With BLYP, we obtain for trigonal KYSe2 in P-3m1 an average volume per atom of 31.2 A^3/atom.
Calculations on tetragonal TaNbMo in I4/mmm with DFT (PBEsol) yield an average volume per atom of 16.7 A^3/atom.
With BEEF-vdW, we obtain for hexagonal CaS in P6_3/mmc (+1% axial strain in the [11-20] direction) an average volume per atom of 24.2 A^3/atom. In the lab, unstrained CaS (Fm-3m) shows a volume of 23.03 Å³/atom (diffraction).
Calculations on tetragonal Mg2PdAg in P4/mmm with DFT (PBEsol) yield an average volume per atom of 16.6 A^3/atom.
With DFT (r2SCAN), we obtain for MgO2 in Pa-3 (-1% biaxial strain in the (001) plane) an average volume per atom of 9.3 A^3/atom.
With DFT (r2SCAN), we obtain for tetragonal Hg2GeSiBi4 in I-4 an average volume per atom of 34.5 A^3/atom.
Calculations on tetragonal Mg6NiPtPd4 in I4/mmm with BEEF-vdW yield an average volume per atom of 16.1 A^3/atom.
Calculations on monoclinic Fr2Ga2P2O in C2/m with r2SCANh yield an average volume per atom of 26.0 A^3/atom.
With MACE-MPA-0 (machine-learned potential), we obtain for tetragonal Ta2Zr2Ru in I4/mmm an average volume per atom of 19.2 A^3/atom.
With AM05, we obtain for cubic CrAl in Pm-3m (remark: not the ground state) an average volume per atom of 13.5 A^3/atom.
Calculations on monoclinic KRbTiF4Cl2 in Cm with DFT-LDA yield an average volume per atom of 18.2 A^3/atom.
Calculations on orthorhombic K4Cu4Se3S in Imm2 with DFT (r2SCAN) yield an average volume per atom of 23.4 A^3/atom.
With DFT (PBEsol), we obtain for half-Heusler NbRuSb (-3.6% biaxial strain parallel to (001)) an average volume per atom of 18.5 A^3/atom.
Calculations on rhombohedral Hf2CSn in R-3m with DFT (PBEsol) yield an average volume per atom of 17.1 A^3/atom.
Calculations on rhombohedral Sn5Ge2Si3 in R3m (under an applied pressure of 3 GPa) with DFT (PBEsol) yield an average volume per atom of 26.2 A^3/atom.
Calculations on cubic perovskite CsMgCl3 with BLYP yield an average volume per atom of 28.4 A^3/atom.
With hybrid DFT (HSE06), we obtain for γ-Nb4N3 in I4/mmm an average volume per atom of 11.7 A^3/atom.
Calculations on rhombohedral Ti2GaN in R-3m (under an applied pressure of 5 GPa) with optB86b-vdW yield an average volume per atom of 12.5 A^3/atom.
Calculations on Sc5Y3N8 in R-3m with hybrid DFT (HSE06) yield an average volume per atom of 12.5 A^3/atom.
With PET-OMat-S (machine-learned potential), we obtain for tetragonal TiTaNbAl5 in P4/mmm an average volume per atom of 16.4 A^3/atom.
Calculations on tetragonal Al2S2Te in I4_1md with hybrid DFT (HSE06) yield an average volume per atom of 25.7 A^3/atom.
Calculations on rhombohedral Ag2InGaO4 in R-3m (2:2 superlattice) with DFT (PBEsol) yield an average volume per atom of 13.2 A^3/atom.
With MACE-MPA-0 (machine-learned potential), we obtain for MoNb4CN4 in P3m1 an average volume per atom of 10.9 A^3/atom.
With TM, we obtain for rhombohedral CaLuSeS in R3m (remark: doubtful: the cell isn't fully relaxed) an average volume per atom of 21.9 A^3/atom.